Computed values

Crystal & Symmetry & System & Functional & Remark & Result & measured \\
\hline
Y10FeCd3 & P63/mmc & - & DFT-PBE & - & volume 28 Å3/atom & - \\
BaO$_{6}$Pb$_{4}$Sr & Amm2 & - & SevenNet-l3i5 (machine-learned potential) & without LO-TO splitting & maximum zone-center phonon frequency (no LO-TO splitting) 445 cm^-1 & - \\
C$_{2}$GeHf$_{4}$Zn & P-6m2 & - & HISS & - & calculated VBM–CBM gap 0.0 eV & - \\
AlInTaZr & P4mm & - & PET-OMAD-S (machine-learned potential) & - & ΔE$_{f}$ -0.2 eV per atom & - \\
Co$_{6}$RhRu & Pmm2 & +1% biaxial strain in the (001) plane & DFT-r2SCAN & - & magnetization M 1.4 μB/atom & - \\
In$_{2}$Mg & I4/mmm & +3% uniaxial strain along [110] & vdW-DF-cx & - & frequency of the lowest Γ-point optical mode (negative values denote imaginary frequencies) 43.40 cm^-1 & - \\
Si3Ge5 & R3m & +1.5% biaxial strain in the (0001) plane & B3PW91 & - & calculated minimum direct band gap 1.264 eV & - \\
thoreaulite (O$_{6}$SnTa$_{2}$) & - & - & PET-OMat-S (machine-learned potential) & - & volume 13 Å3/atom & O6SnTa2 (Cc): volume 12.85 Å³/atom (diffraction) \\
AgNb$_{5}$ & Cmmm & +1.6% uniaxial strain along [001] & TPSS & - & density of states within about 0.2 eV of the Fermi energy 0.956 states/eV per atom & - \\
HgN$_{3}$ & P2$_{1}$/c & at 1.5 GPa & r²SCAN+D3(BJ) & - & volume 15 Å3/atom & - \\
SrRu2Pb2 & I4/mmm & - & DFT-PBEsol & - & density of states within about 0.2 eV of the Fermi energy 0.722 states/eV per atom & - \\
Cr8Al & I4/mmm & +0.5% uniaxial strain along [001] & DFT-r2SCAN & - & volume 12 Å3/atom & - \\
Al$_{7}$As$_{7}$BiIn & Cm & - & mBEEF & doubtful: it includes the strain energy of another functional's geometry & ΔE$_{f}$ -0.5 eV per atom & - \\
RbZn2Br5 & C2 & - & DFT-PBEsol & - & ΔE$_{f}$ -1.2 eV per atom & - \\
α-Li$_{3}$N & - & -2.4% biaxial strain in the (0001) plane & DFT (LDA) & - & average electron effective mass 0.35 m₀ & - \\
ordered MgIn$_{0.75}$Ga$_{0.25}$ & P4/mmm & - & AM05 & - & calculated VBM–CBM gap 0.0 eV & - \\
BePb$_{2}$SnTe$_{4}$ & C2/m & - & SevenNet-l3i5 (machine-learned potential) & - & volume 31 Å3/atom & - \\
YScNb3C4 & Cm & +1.2% biaxial strain in the (001) plane & DFT-HSE06 & - & calculated VBM–CBM gap 0.0 eV & - \\
Ge$_{2}$IrY & Cmcm & at 3 GPa & DFT-r2SCAN & - & density of states within about 0.2 eV of the Fermi energy 0.392 states/eV per atom & - \\
Ag$_{4}$SSeSi$_{2}$Te$_{6}$Zn$_{2}$ & P1 & - & MACE-MPA-0 (machine-learned potential) & without LO-TO splitting & maximum zone-center phonon frequency (no LO-TO splitting) 442 cm^-1 & - \\
B$_{4}$InNP$_{4}$ & R3m & on the lattice of GaB4NP4 & HISS & - & density of states within about 0.2 eV of the Fermi energy 0.164 states/eV per atom & - \\
CaO$_{6}$PPd & P312 & -2.4% biaxial strain in the (0001) plane & DFT-PBEsol & - & volume 11 Å3/atom & - \\
Ni$_{5}$Ti$_{2}$ & R-3m & - & DFT-r2SCAN & - & magnetization M 0.3 μB/atom & - \\
wadsleyite (Mg2SiO4) & Imma & +3.6% biaxial strain in the (001) plane, other dimensions held & r²SCAN+rVV10 & - & calculated minimum direct band gap 5.033 eV & unstrained Mg2SiO4 (forsterite, Pnma): band gap 8.7 eV (300 K, normal-incidence specular reflectance) \\
CoInV$_{2}$ & Immm & - & PET-OMat-S (machine-learned potential) & - & bulk modulus K 150 GPa & - \\
Cu$_{4}$NbTi$_{4}$W$_{3}$ & Fmm2 & - & DFT-PBEsol & - & density of states within about 0.4 eV of the Fermi energy 0.662 states/eV per atom & - \\
AlN$_{8}$ScY$_{6}$ & P2/m & - & DFT-HSE06 & - & calculated minimum direct band gap 1.184 eV & - \\
NbWZr2S8 & P3m1 & at 0.5 GPa & r²SCAN+D3(BJ)-ATM & - & volume 20 Å3/atom & - \\
Pb$_{7}$Se$_{8}$Sn & Fm-3m & - & rSCAN & - & ΔE$_{f}$ -0.7 eV per atom & - \\
Ni$_{5}$PdSe$_{2}$Te$_{6}$ & R3m & - & PBEsol+DMFT & - & largest long-lived d-shell local moment in the paramagnetic state 0.123 Bohr magnetons; largest instantaneous d-shell moment m$_{inst}$ 1.040 Bohr magnetons; quasiparticle mass enhancement 1/Z 1.240 & - \\
Ag$_{2}$CoNi$_{3}$ & P3m1 & - & MACE-MPA-0 (machine-learned potential) & - & bulk modulus K 144 GPa & - \\
Cs$_{2}$F$_{6}$Tc & P-3m1 & +2.25% shear strain between [1-100] and [0001] & DFT-r2SCAN & - & mean nearest-neighbour distance 2.201 Å; min. Tc–1NN distance 1.945 Å; distance from Tc to its farthest first-shell neighbor 1.946 Å & - \\